Computed values

compound & symmetry & case & functional & remark & result & lab value \\
\hline
hexagonal AgNiBa$_2$As$_2$ & P$\bar{6}$m2 & - & HSE06 & doubtful: it includes the strain energy of another functional's geometry & formation energy -0.81 eV/atom & - \\
monoclinic InSc$_7$O$_{12}$ & Pm & - & HSE06 & - & calculated band gap 4.31 eV & - \\
VNO2F6 & Cmmm & at 4 GPa & r²SCAN+D3(BJ) & doubtful & volume 10.8 Å³/atom & - \\
stannite SnZnCu$_2$Se$_4$ & - & -0.8% strain applied along the [110] axis & r2SCAN & without LO-TO splitting & highest zone-center phonon frequency 229 cm-1 & unstrained SnZnCu2Se4 (I-4): highest zone-centre phonon 236 cm⁻¹ (powder, Raman) \\
tetragonal Al$_6$MoNb & P4/mmm & - & PBEsol & - & density of states within about 0.2 eV of the Fermi level 0.499 states/eV per atom & - \\
cubic Nb$_3$TiCN$_3$ & Pm$\bar{3}$m & - & SevenNet-l3i5 (machine-learned potential) & - & bulk modulus 299 GPa & - \\
monoclinic CdPt$_2$Y$_2$ & C2/m & - & mTASK & - & density of states within about 0.4 eV of the Fermi level 0.497 states/eV per atom & - \\
cubic ordered In$_{0.75}$Al$_{0.25}$N & P$\bar{4}$3m & - & HSE06 & - & calculated smallest direct gap 1.567 eV & - \\
PbZn4SeTe4 & R3m & - & LAK & doubtful: it includes the strain energy of another functional's geometry & formation energy -0.56 eV/atom & - \\
open-framework Si (Si24) & - & (010) plane strained biaxially by +1% & EDIP (force field) & - & energy relative to the unstrained cell 1.595 meV/atom; mean in-plane stress, positive in tension 1.118 GPa & - \\
CsCl-type LaTl & Pm-3m & - & r2SCAN & - & volume 31.4 Å³/atom & volume 30.49 Å³/atom (diffraction) \\
tetragonal BeTe & P4$_2$/mnm & +2% strain applied along the [110] axis & r²SCAN+D4 & without LO-TO splitting & highest zone-center phonon frequency 507 cm-1 & BeTe (F-43m): highest zone-centre phonon 461 cm⁻¹ (film, Raman scattering) \\
hexagonal Ba$_3$B$_2$Ti$_3$O$_{12}$ & P$\bar{6}$2m & (0001) plane strained biaxially by +1.6% & PET-OMat-S+D3(BJ) (machine-learned potential) & - & volume 13.2 Å³/atom & unstrained Ba3B2Ti3O12 (P-62m): volume 13.03 Å³/atom (diffraction) \\
MgCd3SeTe3 & Pmm2 & - & PBEsol & doubtful & static dielectric constant 10.7 & - \\
rhombohedral Y$_2$TeH$_4$ & R$\bar{3}$m & - & HSE06 & doubtful & mean electron effective mass 0.99 m_e & - \\
Ti5Co & P4/mmm & - & PBEsol & - & net magnetic moment 0.04 μB/atom & - \\
monoclinic GaInSe$_2$Te & Cm & (001) plane strained biaxially by -2.25% & r²SCAN+D3(BJ) & - & volume 27.0 Å³/atom & - \\
c-BN & - & +2.4% strain applied along the [001] axis & PBEsol+D3 & without LO-TO splitting & highest zone-center phonon frequency 1074 cm-1 & unstrained BN (zinc blende (cubic), F-43m): highest zone-centre phonon 1056 cm⁻¹ (Raman scattering) \\
rhombohedral TeSeO$_6$ & R$\bar{3}$ & under uniaxial strain of +2.4% in the [0001] direction, other dimensions fixed & r2SCAN & without LO-TO splitting & highest zone-center phonon frequency 764 cm-1 & - \\
hexagonal WN & P$\bar{6}$m2 & strained +2.25% in shear between [0001] and [1$\bar{1}$00] & r2SCAN & - & density of states within about 0.2 eV of the Fermi level 0.496 states/eV per atom; mean Fermi velocity 7.257 10⁵ m/s; energy relative to the unstrained cell 1.967 meV/atom; shear stress 2.812 GPa & - \\
AlSb3S2Se4 & Cm & - & PBEsol & doubtful & hole mass (harmonic mean over directions) 0.469 m_e & - \\
tetragonal Sn$_3$AuNi$_4$ & P4/mmm & lattice parameters set to Ni$_4$AuGa$_3$ values & PBEsol+DMFT & - & largest lasting moment of a d shell in the paramagnet 0.023 μB; largest instantaneous moment of a d shell 0.880 μB; mass enhancement of the quasiparticles 1.113 & - \\
tetragonal Ga$_2$ZnAgSr & I$\bar{4}$m2 & - & r²SCAN+SOC & - & formation energy -0.37 eV/atom & - \\
orthorhombic GaPd$_2$Pt & Fmmm & - & HISS & - & density of states within about 0.4 eV of the Fermi level 0.313 states/eV per atom & - \\
tetragonal Zn$_2$MgS$_2$Se & I$\bar{4}$m2 & - & SOGGA & - & hole mass (harmonic mean over directions) 0.407 m_e; shear modulus (Hill average) 25.29 GPa; Young's modulus (Hill average) 67.54 GPa; elastic constant C11 111.8 GPa; elastic constant C12 35.37 GPa & - \\
SiPtO4 & P2/m & - & MACE-MPA-0 (machine-learned potential) & doubtful & lowest optical phonon at the zone centre (negative if imaginary) 93.83 cm⁻¹ & - \\
cubic AuLa$_2$ & Fm$\bar{3}$m & - & LDA & - & density of states within about 0.2 eV of the Fermi level 1.905 states/eV per atom & - \\
cubic CoV & Pm$\bar{3}$m & - & HSEsol & - & calculated band gap 0.00 eV & - \\
Mg2Hg4Se5S & Cm & -0.75% biaxial strain in the (100) plane & r²SCAN+D4 & - & energy relative to the unstrained cell 0.643 meV/atom; mean in-plane stress, positive in tension -0.501 GPa & - \\
Sr2MgAl & R3m & - & PBEsol & - & volume 37.1 Å³/atom & - \\
tetragonal ZrRb$_2$ClBr$_5$ & I4mm & - & B3PW91 & - & calculated band gap 4.32 eV & - \\
rhombohedral AlGa$_2$InSb$_4$ & R3m & - & PBEsol & without LO-TO splitting & highest zone-center phonon frequency 314 cm-1 & - \\